Within r2SCAN+rVV10, Br substituting for Te in SnSiTe (P4/nmm) (1 in 8) is found to have an a-axis lattice constant of 3.738 Å, a unit-cell parameter c of 10.72 Å, an average distance from the dopant site to its 4 nearest neighbors of 3.087 Å and a relative change in volume per atom of -0.120 %.
Within PET-OMat-S (machine-learned potential), VWSi4 (Cmmm) is found to have a compression modulus of 190 GPa.
Within PBE+D3(BJ), a 2D slab of TaSn2S5Se (Cm) (1L) is found to have an electron work function of 5.7 eV.
A sheet of Sb4SeTe5 (P2/m) (2 layers) was studied in PET-OMat-S+D3(BJ) (machine-learned potential), where its cleavage energy E_cl equals 0.4 J/m².
The (11-20) surface of MgCdSTe (R3m) (8.6 Å slab) was studied in SevenNet-0 (machine-learned potential), where its surface energy γ equals 0.3 J/m².
Within PBEsol, Co2B (dicobalt boride) (I4/mcm) is found to have a mean density of states in a window of roughly ±0.2 eV centred on E_F of 1.040 states/eV per atom, a spin polarization near the Fermi level of -51.81 % and a largest local magnetic moment (spin contribution) of 1.052 μ_B. Measurements on it find an ordered moment of 0.8 μB (tetragonal CuAl2-type, for Co).
A 2D slab of SnBiSbTe4 (R3m) (1L) was studied in PBE (remark: doubtful: it includes the strain energy of another functional's geometry), where its ΔH_f equals -0.2 eV/atom.
The (110) surface of KF (potassium fluoride) (Fm-3m) (9.4 Å slab) was studied in HSE06@PBE, where its E_vac − E_CBM equals 0.8 eV.
wurtzite GaAs (P63mc) was studied in PET-OMAD-S (machine-learned potential), where its ΔH_f equals -0.3 eV/atom. In experiments on GaAs (F-43m), the formation enthalpy is -17 kcal/mol (298 K).
Within r2SCAN+D3(BJ), Zr2TiSnN4Cl4 (Fmm2) is found to have an average volume per atom of 19 Å^3/atom.
Within PBEsol, a neutral missing S atom (VS) (next to 4 Zn) in CdZnS2 (R3m) (calculated in a cell of 32 atoms) is found to have an average outward breathing displacement of the defect's nearest neighbours of -0.063 Å and a maximum host-atom displacement of 0.657 Å.
The (11-20) surface of In3Al2P5 (R3m) (4.1 Å slab) was studied in PBE, where its average nearest-neighbour interatomic distance equals 2.397 Å, its z_max − z_min of the slab's atomic positions equals 2.717 Å and its min. internuclear distance equals 2.309 Å.
A 2D slab of 2H-stannic sulfide (4L) was studied in PET-MAD-S 1.6+D3(BJ) (machine-learned potential), where its cleavage energy E_cl equals 0.3 J/m².
Within HSE06, P on the Ge site (PGe) in SiGe (P3m1) (1 in every 18 substituted) (remark: doubtful: the step to a band edge, which was taken from another method's bands, may not hold here) is found to have a theoretical E_gap (HOMO-LUMO) of 0.067 eV.
Within MACE-MPA-0 (machine-learned potential), a neutral Cu interstitial (Cu_i) in CdZrN2 (R-3m) (28-atom supercell, referenced to the pure elements) is found to have a formation enthalpy of 2.0 eV.
Within optB86b-vdW, the (001) surface of Ru2Al3 (I4/mmm) (21.4 Å film) (remark: doubtful) is found to have a mean density of states in a window of roughly ±0.2 eV centred on E_F of 0.228 states/eV per atom.
B on the C site (BC) in NbMoCSi (P3m1) (25% B-doped) was studied in AM05 (remark: doubtful: the average over energy may be far from the value at the Fermi level itself, and can even change the other way), where its mean density of states in a window of roughly ±0.4 eV centred on E_F equals 0.617 states/eV per atom.
The (111) surface of L12 TaCo3 (Pm-3m) (4.1 Å slab) was studied in PBE, where its mean density of states in a window of roughly ±0.2 eV centred on E_F equals 1.860 states/eV per atom.
Within PW91, the (100) surface of CaMnCoP2 (I-4m2) (5.7 Å slab) (remark: doubtful) is found to have an electron work function of 4.0 eV.
hexagonal lanthanum sesquioxide was studied in PBEsol, where its theoretical minimum vertical band gap equals 3.868 eV. As measured, La2O3 (C-form, Ia-3) has an optical gap of 5.6 eV (film, onset of strong absorption, UV absorption edge).
Within GFN1-xTB (tight binding), InGa4As2P3 (P1) is found to have a Voigt–Reuss–Hill shear modulus of 33.57 GPa, a modulus of elasticity (Hill average) of 86.30 GPa, an ω_max(Γ) of the simulation cell of 341.8 cm-1, an alloy formation enthalpy from the I-4 parent compounds InGa4As5 and InGa4P5 of -21.01 meV/atom, a Poisson's ratio (Hill) of 0.285 and a hardness (Vickers, empirical estimate) of 5.069 GPa.
The (100) surface of Bi2O2Te (bismuth oxytelluride) (I4/mmm) (5.9 Å slab) was studied in PBE (remark: doubtful: it includes the strain energy of another functional's geometry), where its surface energy γ equals 0.8 J/m².
Within r²SCAN, the (001) surface of Ba2IrO4 (I4/mmm) (13.1 Å slab) is found to have an electron work function of 2.1 eV.
The (110) surface of zinc-blende ZnS (F-43m) (15.4 Å film) was studied in LDA, where its theoretical bandgap energy equals 2.1 eV. Measurements on bulk ZnS (β, F-43m) find a band gap of 3.54 eV (300 K).